DFT results

Compound	Space group	Theory	Theoretical band gap [eV]	measured
Mo4As2Se11	P3	hybrid DFT (HSE06)	1.74	-
AuLu16Li15O32	P1	hybrid DFT (HSE06)	4.44	-
ReW3SiN3	P-3m1	DFT (r2SCAN)	0.00	-
Ti2ZrScN5	Cm	hybrid DFT (HSE06)	2.28	-
ScNa4O2F3	P6_3mc	hybrid DFT (HSE06)	6.05	-
hexagonal Gd2O3	P-3m1	DFT (r2SCAN)	4.30	Gd2O3 (cubic, Ia-3): band gap = 5.4 eV
BaSF	Cmce	hybrid DFT (HSE06)	2.93	BaSF (C2/m): band gap = 2.7 eV (optical reflectance)
CoBaS2	P2_1/m	r2SCAN+rVV10	0.33	-
Ni3Cr2S6	P-31m	hybrid DFT (HSE06)	1.38	-
FeHgO2	P2_1/c	r2SCAN+U	0.71	-
CsCl-type CsI	-	DD-RSH-CAM with spin-orbit coupling	6.09	band gap = 6.2 eV
Mg2CuO2Cl2	I4/mmm	r2SCAN+rVV10	0.91	-
ThCs2Cl6	Fm-3m	hybrid DFT (HSE06)	6.49	-
BaSi	Cmcm	DFT (PBE)	0.00	-
Au3CsS2	R-3m	HSEsol	2.46	-
Hf3Co3SbTe3	R3m	hybrid DFT (HSE06)	0.63	-